Cs3UBr2Cl6 (C2/m)
functional: r²SCAN+U
magnetisation: 0.024 T

K3Pu2ZrS6 (C2/m)
functional: r²SCAN+rVV10
magnetisation: 0.42 T
spin polarisation at Fermi level: 100 %

Tl5U2Br12 (C2/m)
functional: r²SCAN+U
magnetisation: 0.075 T
spin polarisation at Fermi level: 100 %

Co24Ni5 (I-43m)
functional: DFT (r2SCAN)
magnetisation: 1.74 T
spin polarisation at Fermi level: -76 %

NbFeCo (Imma)
functional: DFT (r2SCAN)
magnetisation: 1.26 T
spin polarisation at Fermi level: 8 %

Na4NiRhO6 (C2)
functional: r²SCAN+U
magnetisation: 0.090 T

Mn3Pt4Zn (Pmmm)
functional: DFT (r2SCAN)
magnetisation: 0.48 T
spin polarisation at Fermi level: -19 %

UCoGa (P-62m)
functional: DFT (r2SCAN)
magnetisation: 0.37 T
spin polarisation at Fermi level: -6 %
observed: saturation moment per atom 0.2167 μB (spontaneous magnetization)